| crystal | space group | system | measured | functional | result |
|---|---|---|---|---|---|
| SnInTe | P4/nmm | - | - | r2SCAN+rVV10 | mass density 6.70 g/cc; ΔE vs. competing phases 194 meV per atom; cohesive energy per atom 2.94 eV atom⁻¹; D(EF) 0.32 per eV per atom |
| CaMgAg | Pnma | - | - | PBE | ΔHf -0.30 eV atom⁻¹ |
| TiK2P2 | Ibam | - | - | PBE | total magnetic moment per atom 0.00 Bohr magnetons per atom |
| Be2PH | R-3m | - | - | HSE06 | calculated Eg^dir 3.32 eV |
| GaHfTaO6 | Cc | - | - | PBE | average volume per atom 13.2 A^3/atom |
| NiCo2Sr2Si5 | P4mm | - | - | r²SCAN | bulk elastic modulus 80 GPa |
| Au4Rb5S8Cl | Pmmm | - | - | r²SCAN | bulk elastic modulus 28 GPa |
| CdRbGeAs2 | P-1 | - | - | r²SCAN | mass density 4.96 g/cc; ΔE vs. competing phases -37 meV per atom; cohesive energy per atom 2.69 eV atom⁻¹ |
| ScKRb2F6 | R3 | compare: structure | ScKRb2F6 (P21/c): volume = 18.16 Å³/atom (150 K, diffraction) | PBE | DFT-PBE atomic volume 20.36 A^3/atom; energy of formation calculated with the PBE functional -3.282 eV atom⁻¹ |
| Pt2U | I4/mmm | - | - | r²SCAN | energy gain of the FM state over the most stable alternative spin configuration -38 meV per magnetic atom |
| Cd2PtNa | Fm-3m | - | - | r²SCAN | total magnetic moment per atom 0.00 Bohr magnetons per atom |
| KAlC2O6 | P-3m1 | - | - | r2SCAN+rVV10 | ΔHf -2.02 eV atom⁻¹ |